Simulation summary

B2 NiMn, P = 1.5 GPa by DFT (PBE) → volume per atom 12.3 Å^3/atom; vs experiment: NiMn (Pm-3m) at ambient pressure: volume = 13.23 Å³/atom (diffraction)
C2/c clinoferrosilite (FeSiO3) by PBE+U → largest single-site spin moment (m_max) 3.770 Bohr magnetons
α-quartz SiO2, P = 4 GPa by HSEsol → calculated direct band gap 8.170 eV; vs experiment: SiO2 (P42/mnm) at ambient pressure: optical gap = 8.75 eV (single crystal, 290 K, optical absorption threshold)
Ga2Al3As5 (space group I-4m2), at 6 GPa by TPSS → directionally averaged hole effective mass (harmonic mean) 0.221 m₀
B2 Co1 W2 (space group Immm), uniaxial strain ∥ [100]: +0.5% by DFT (PBEsol) → unit-cell parameter a 3.180 Å, lattice parameter b 4.522 Å, lattice constant c 7.038 Å, calculated density 14.71 g/cc, mean NN distance 2.096 Å, minimum distance from B to its nearest neighbors 1.878 Å; vs experiment: B2 Co1 W2 (Immm): a = 3.177 Å (quoted experimental cell, on the paper's own axes)
AlTaO4 (space group Pbcn) by DFT (PBE) → volume per atom 10.3 Å^3/atom; vs experiment: volume = 10.06 Å³/atom (diffraction)
Ir2 Ni1 Pt1 Si4 (space group Pm), (100) plane strained biaxially by -3%, remaining dimensions unchanged by DFT (r2SCAN) → mean NN distance 2.337 Å, minimum distance from Ir to its nearest neighbors 2.319 Å, longest center-to-vertex distance in the Ir coordination polyhedron 2.838 Å
B1 C1 Ge3 Pt3 (space group Amm2) by DFT (LDA) (remark: doubtful: it includes the strain energy of another functional's geometry) → ΔHf 0.47 eV/atom
hexagonal ZnSe by DFT (r2SCAN) → calculated direct band gap 1.948 eV; vs experiment: band gap = 2.79 eV (hexagonal)
NbMoS4, sheet, on the lattice of NbMoSe4 by RPBE → density of states N(E) averaged over approximately EF ± 0.2 eV 0.432 states/eV per atom
As1 Hg1 K1 (space group P63mc), constrained to the KSnAs lattice by DFT (PBEsol) → C11 12.28 GPa, C12 9.60 GPa, C13 13.53 GPa, C33 12.55 GPa, C44 -2.64 GPa
CsBr (space group P63/mmc) by PET-MAD-S 1.6 (machine-learned potential) → volume per atom 60.3 Å^3/atom
In1 Ni1 Pd1 (space group P4/nmm) by DFT (PBEsol) → calculated density 9.909 g/cc, mean NN distance 2.650 Å, unit-cell parameter a 3.841 Å, lattice constant c 6.359 Å, mean distance between the indium site and the 9 closest atoms 2.682 Å
Ni2 Si2 Y1 (space group I4/mmm) by vdW-DF2 → density of states N(E) averaged over approximately EF ± 0.2 eV 0.593 states/eV per atom
Si11 Sn1 (space group P3m1), constrained to the GeSi11 lattice by DFT (LDA) → calculated Eg 0.00 eV
In3NAsSb (space group P3m1), +0.8% biaxial strain in the (0001) plane by DFT (PBEsol) → perpendicular strain ε⊥ along the (0001) normal -0.526 %
Mo1 Re1 S4, 2D sheet by DFT (PBE) → work function φ 4.46 eV
Al1 Cl3 (space group C2/m), -2% isotropic strain within the (001) plane by revPBE+D3(BJ) → volume per atom 20.7 Å^3/atom; vs experiment: unstrained Al1 Cl3 (C2/m): volume = 22.09 Å³/atom (diffraction)
Ge3 Ni2 Pt4 (space group Amm2) by DFT (PBEsol) → unit-cell parameter a 3.257 Å, lattice parameter b 11.75 Å, lattice constant c 6.720 Å, calculated density 14.41 g/cc, mean NN distance 2.449 Å, minimum distance from Ge to its nearest neighbors 2.375 Å
Mn5 Pd1 (space group P-3m1) by MACE-MPA-0 (machine-learned potential) (remark: without LO-TO splitting) → ω_max(Γ) 216 cm-1
chalcopyrite BeGeP2, uniaxial strain ∥ [001]: -1.5% by PET-OMat-S (machine-learned potential) → lowest ω_opt(Γ) (< 0 if imaginary) 134.0 cm-1
Na4BaS2Br2 (space group P4/mmm) by HSE06@PBE → calculated Eg 3.15 eV
Al5 Cu2 Ni3 (space group P4/mmm), uniaxial strain ∥ [110]: +3% by PET-OMat-S (machine-learned potential) → volume per atom 12.6 Å^3/atom
fluorite-type SrCl2 by revPBE → calculated Eg 5.51 eV; vs experiment: band gap = 7.5 eV (Cl K and L2)